Simulation summary

Crystal	Space group	Case	Theory	Remark	Result	measured
cubic MgAgBi	F-43m, cubic	-	GGA-PBEsol	-	density of states within about 0.4 eV of the Fermi level 0.239 states/eV per atom; highest zone-centre vibration of the computed cell 174.5 cm⁻¹	-
rock-salt LaTe	Fm-3m	-	LDA	-	density of states within about 0.4 eV of the Fermi level 0.603 states/eV per atom	-
rock-salt NbC	Fm-3m	-	r²SCAN	-	density of states within about 0.4 eV of the Fermi level 0.353 states/eV per atom; Drude plasma energy (mean over directions) 7.649 eV; resistivity times mean free path, ρλ (mean over directions) 7.176 10⁻¹⁶ Ω m²	-
MoSTe	F-43m	-	LDA	-	density of states within about 0.4 eV of the Fermi level 0.638 states/eV per atom	-
rhombohedral HfMg2B6	R-3m, rhombohedral	-	GGA-PBE	-	density of states within about 0.4 eV of the Fermi level 0.231 states/eV per atom; energy of mixing from MgB2 and HfB2 in the P6/mmm structure 64.88 meV/atom	-
Ba	Fm-3m	-	GGA-PBEsol	-	density of states within about 0.4 eV of the Fermi level 1.683 states/eV per atom	-
cubic NbVIr6	Fm-3m, cubic	-	GGA-PBE	-	density of states within about 0.4 eV of the Fermi level 0.585 states/eV per atom; shear modulus (Hill average) 212.6 GPa; Young's modulus (Hill average) 521.8 GPa; highest zone-centre vibration of the computed cell 217.2 cm⁻¹; energy of mixing from NbIr3 and VIr3 in the Pm-3m structure 17.52 meV/atom; Poisson's ratio (Hill average) 0.227	-
rhombohedral Zr2NbB6	R-3m, rhombohedral	-	GGA-PBEsol	-	density of states within about 0.4 eV of the Fermi level 0.196 states/eV per atom; shear modulus (Hill average) 234.9 GPa; Young's modulus (Hill average) 544.9 GPa; highest zone-centre vibration of the computed cell 794.0 cm⁻¹; energy of mixing from ZrB2 and NbB2 in the P6/mmm structure -2.343 meV/atom; Poisson's ratio (Hill average) 0.160	-
BaMg2	P63/mmc	-	LDA	-	density of states within about 0.4 eV of the Fermi level 0.831 states/eV per atom	-
Rh	Fm-3m	-	r²SCAN	-	density of states within about 0.4 eV of the Fermi level 1.341 states/eV per atom	-
rock-salt HfC	Fm-3m	-	r²SCAN	-	density of states within about 0.4 eV of the Fermi level 0.128 states/eV per atom; Drude plasma energy (mean over directions) 3.675 eV; resistivity times mean free path, ρλ (mean over directions) 27.95 10⁻¹⁶ Ω m²	-
tetragonal LiCu	P4/mmm, tetragonal	-	GGA-PBEsol	-	density of states within about 0.4 eV of the Fermi level 0.324 states/eV per atom; highest zone-centre vibration of the computed cell 471.3 cm⁻¹	-
rhombohedral ZnCu	R-3m, rhombohedral	-	GGA-PBEsol	-	density of states within about 0.4 eV of the Fermi level 0.245 states/eV per atom; highest zone-centre vibration of the computed cell 212.8 cm⁻¹	-
tetragonal HfNbC2	P4/mmm, tetragonal	periodic 1/1 multilayer	GGA-PBEsol	doubtful	density of states within about 0.4 eV of the Fermi level 0.292 states/eV per atom	-
aurostibite (gold diantimonide)	-	-	r²SCAN	-	density of states within about 0.4 eV of the Fermi level 0.394 states/eV per atom	-
trigonal BaSr2Hg3	P-3m1, trigonal	-	GGA-PBEsol	-	density of states within about 0.4 eV of the Fermi level 0.677 states/eV per atom; shear modulus (Hill average) 16.61 GPa; Young's modulus (Hill average) 42.35 GPa; highest zone-centre vibration of the computed cell 103.8 cm⁻¹; energy of mixing from SrHg and BaHg in the Pm-3m structure 5.970 meV/atom; Poisson's ratio (Hill average) 0.275	-
bcc indium	-	-	GGA-PBEsol	-	density of states within about 0.4 eV of the Fermi level 0.470 states/eV per atom; elastic constant C11 41.68 GPa; elastic constant C12 45.48 GPa; elastic constant C44 10.39 GPa; highest zone-centre vibration of the computed cell 90.81 cm⁻¹	-
cubic Co3NiAl4	Im-3m, cubic	-	GGA-PBEsol	-	density of states within about 0.4 eV of the Fermi level 0.532 states/eV per atom; spin polarisation near the Fermi level 12.37 %; largest spin moment on one atom 0.232 μB; energy of mixing from NiAl and CoAl in the Pm-3m structure 14.91 meV/atom	-
CsCl-type ScRu	-	-	GGA-PBE	-	density of states within about 0.4 eV of the Fermi level 0.832 states/eV per atom	-
orthorhombic Ru3SiO8	Immm, orthorhombic	-	GGA-PBEsol	-	density of states within about 0.4 eV of the Fermi level 0.591 states/eV per atom; spin polarisation near the Fermi level -11.10 %; largest spin moment on one atom 0.630 μB; energy of mixing from SiO2 and RuO2 in the P42/mnm structure 78.40 meV/atom	-
tetragonal AlIn3	I4/mmm, tetragonal	-	r²SCAN	-	density of states within about 0.4 eV of the Fermi level 0.407 states/eV per atom	-
cubic HfNb3C4	Pm-3m, cubic	-	LDA	-	density of states within about 0.4 eV of the Fermi level 0.327 states/eV per atom; shear modulus (Hill average) 222.4 GPa; Young's modulus (Hill average) 541.2 GPa; highest zone-centre vibration of the computed cell 661.9 cm⁻¹; energy of mixing from HfC and NbC in the Fm-3m structure 2.544 meV/atom; Poisson's ratio (Hill average) 0.217	-
Ta2TiB6	R-3m	-	GGA-PBEsol	-	density of states within about 0.4 eV of the Fermi level 0.257 states/eV per atom; shear modulus (Hill average) 247.8 GPa; Young's modulus (Hill average) 584.3 GPa; highest zone-centre vibration of the computed cell 853.4 cm⁻¹; energy of mixing from TiB2 and TaB2 in the P6/mmm structure -33.44 meV/atom; Poisson's ratio (Hill average) 0.179	-
Pt	Fm-3m	-	GGA-PBEsol	-	density of states within about 0.4 eV of the Fermi level 1.488 states/eV per atom; shear modulus (Hill average) 66.83 GPa; Young's modulus (Hill average) 186.3 GPa; elastic constant C11 364.4 GPa; elastic constant C12 257.0 GPa; elastic constant C44 77.32 GPa	shear modulus = 61 GPa (fcc, commercial purity), Young's modulus = 173 GPa (fcc), C11 = 348.7 GPa (single crystal, 300 K, inelastic X-ray scattering), C12 = 251 GPa (cubic, single crystal, 298 K), C44 = 77 GPa (extrapolated to 0 K)